r²SCAN run on pre-perovskite PbTiO3 [I4/m] finished: B/G ratio = 1.61, compressional wave velocity = 4.25 km/s, vt = 2.48 km/s, mean sound speed = 2.75 km/s, Debye temperature = 334 K, minimal lattice thermal conductivity (k_min) = 0.85 W m-1 K-1; vs measured: PbTiO3 (P4mm): Debye temperature = 337 K (polycrystal, calorimetric, specific heat)
r²SCAN run on Zr₂PtN [Cmcm, #63] finished: Zr 4d partial density of states at the Fermi level per eV per Zr atom = 0.89, Pt 5d partial density of states at the Fermi level per eV per Pt atom = 0.36, N 2p partial density of states at the Fermi level per eV per N atom = 0.13
r²SCAN run on SrAlAmO4 [I4mm] finished: electron mass m* in the basal (ab) plane = 8.5 mₑ
r²SCAN run on ScHfFe₂ [P4/mmm, #123] finished: unsigned quadrupole coupling constant (QCC) of Hf = 1159 MHz, highest nuclear quadrupole resonance frequency of hafnium = 243 MHz, zz component of the Fe electric-field-gradient tensor in its principal axis system = -3.58 ×10²¹ V/m², iron electric field gradient (EFG) asymmetry parameter = 0.89
r²SCAN run on MgZr₄Zn₅ [P4/mmm, #123] finished: ħω_p (intraband, unscreened) = 2.66 eV, minimum Drude plasma frequency over polarization directions = 1.79 eV, lowest plasmon excitation energy = 15.04 eV, absorptance averaged over the solar spectrum in the opaque limit = 43 %, luminous transmittance T_lum for a 10 nm thin film = 20 %, spectral extent of optical hyperbolicity = 0.00 eV
r²SCAN run on Ca₂Cu₅Zn₁₂ [R3̄m, #166] finished: Ca 3d partial density of states at the Fermi level per eV per Ca atom = 0.67, Cu 3d partial density of states at the Fermi level per eV per Cu atom = 0.072, Zn 3d partial density of states at the Fermi level per eV per Zn atom = 0.007
r²SCAN run on Ca₂AuSi₃ [Fmmm, #69] finished: 450 nm reflectance = 48 %, 550 nm reflectance = 43 %, 633 nm reflectance = 39 %, 650 nm reflectance = 38 %
r²SCAN run on Pt₇InSn₂Bi₂ [I4/mmm, #139] finished: electron occupation of the 5s subshell per tin atom = 1.5, normalized first moment of the occupied Sn 5s projected density of states about EF = -7.21 eV, electron occupation of the 5p subshell per tin atom = 2.5, normalized first moment of the occupied Sn 5p projected density of states about EF = -3.03 eV, electron occupation of the 6s subshell per bismuth atom = 1.9, normalized first moment of the occupied Bi 6s projected density of states about EF = -11.05 eV
r²SCAN run on Hf4CuZn [P4/mmm] finished: absorptive part of the interband relative permittivity at 0.5 eV = 48, absorptive part of the interband relative permittivity at 0.75 eV = 33, absorptive part of the interband relative permittivity at 1 eV = 34, absorptive part of the interband relative permittivity at 1.25 eV = 29, absorptive part of the interband relative permittivity at 1.5 eV = 24, absorptive part of the interband relative permittivity at 2 eV = 19
r²SCAN run on Sc₃Cu₂Al₇ [R3̄m, #166] finished: modulus of elasticity in shear = 75.9 GPa, modulus of elasticity in tension = 183 GPa, Poisson's ratio ν = 0.20, D_calc = 3.72 g/cm3, bulk modulus under hydrostatic loading = 102 GPa, universal anisotropy index A^U = 0.01
HSE run on C₁₅H₁₈Cl₂S₂ [C2/c, #15] finished: calculated direct band gap = 4.45 eV, bandgap calculated with spin–orbit coupling (SOC) = 4.41 eV
r²SCAN with spin–orbit coupling run on C₈H₆N₄ [P1̄, #2] finished: VB spin splitting = 0.00 meV, linear spin-splitting coefficient for holes = 0.00 eV Å, conduction-band spin splitting = 0.00 meV, k-linear conduction-band spin-splitting coefficient = 0.00 eV Å